| Crystal | Space group | System | Theory | Remark | Result | measured |
|---|---|---|---|---|---|---|
| Cs2In2Br3F3 | R3m | +1.2% biaxial strain in the (0001) plane | PBE | - | calculated minimum direct band gap 2.888 eV | - |
| PbGe15 | P3m1, No. 156 | - | GFN1-xTB (tight binding) | without LO-TO splitting | highest-frequency Γ mode without LO–TO splitting 234 cm^-1 | - |
| HfSnSi2O8 | Cm, No. 8 | - | MACE-MPA-0 (machine-learned potential) | - | average volume per atom 10.3 Å^3/atom | - |
| Ga4GeTe8 | C2/m, No. 12 | - | LDA | - | calculated E_gap 0.00 eV | - |
| Sn2NiCu2Ag3 | Pmm2, No. 25 | (001) plane strained biaxially by -2.25%, remaining dimensions unchanged | r2SCAN+rVV10 | - | electronic density of states near the Fermi level (within about 0.2 eV) 0.320 states/eV per atom | - |
| beta-antimony trioxide | - | (010) biaxial strain, ε = -0.5% | PBEsol | - | m_h* (harmonic average over directions) 0.841 m_e; total energy per atom referenced to zero strain 0.255 meV per atom; mean in-plane stress σ_∥ (positive = tensile) -0.412 GPa | - |
| AlB2-type yttrium diboride | - | (0001) biaxial strain, ε = -1% | PBE | - | electronic density of states near the Fermi level (within about 0.2 eV) 0.334 states/eV per atom; average v_F 6.011 10⁵ m/s; total energy per atom referenced to zero strain 3.110 meV per atom; mean in-plane stress σ_∥ (positive = tensile) -3.864 GPa | - |
| ordered CdS0.25Se0.75 | P4/mmm, No. 123 | - | r2SCAN+rVV10 | - | density 6.749 g cm⁻³; average nearest-neighbor distance ⟨d_NN⟩ 2.760 Å; length of lattice vector a 3.971 Å; unit cell dimension c 11.21 Å; mean bond length between the Cd site and its 6 nearest neighbours 2.806 Å | - |
| AgInBr2I2 | P2/m | - | PBE+D3(BJ) | - | average volume per atom 32.1 Å^3/atom | - |
| ZrCdO2Se | P4/mmm, No. 123 | at the lattice parameters of CdTiO2Se | PBEsol | - | average nearest-neighbor distance ⟨d_NN⟩ 2.210 Å; mean bond length between the Zr site and its 4 nearest neighbours 1.900 Å | - |
| TaP4 | P4/mmm, No. 123 | - | MACE-MPA-0 (machine-learned potential) | - | average volume per atom 16.8 Å^3/atom | - |
| Cd4Zn4S3Te5 | P3m1 | - | Stillinger-Weber (force field) | - | elastic stiffness c44 23.19 GPa; VRH Poisson's ratio 0.320; longitudinal acoustic velocity (polycrystalline average) 4.101 km/s; polycrystalline transverse sound velocity 2.110 km/s; θ_D from the mean sound velocity 233.7 K | - |
| YLaMgO4 | I4mm, No. 107 | P = 6 GPa | B3LYP | - | calculated minimum direct band gap 4.700 eV | - |
| beta-GaSe | P63/mmc | at 0.5 GPa | LDA | without LO-TO splitting | highest-frequency Γ mode without LO–TO splitting 320 cm^-1 | GaSe (hexagonal layered (beta), P63/mmc) at ambient pressure: highest zone-centre phonon = 306.4 cm⁻¹ (single crystal, Raman scattering) |
| Ag4PbSb2 | R-3m, No. 166 | - | PBE | - | enthalpy of formation 0.03 eV per atom | - |
| Hf2LaNaO6 | I-42m, No. 121 | (110) biaxial strain, ε = +2% | r2SCAN | - | lattice strain perpendicular to the (110) planes -1.105 % | - |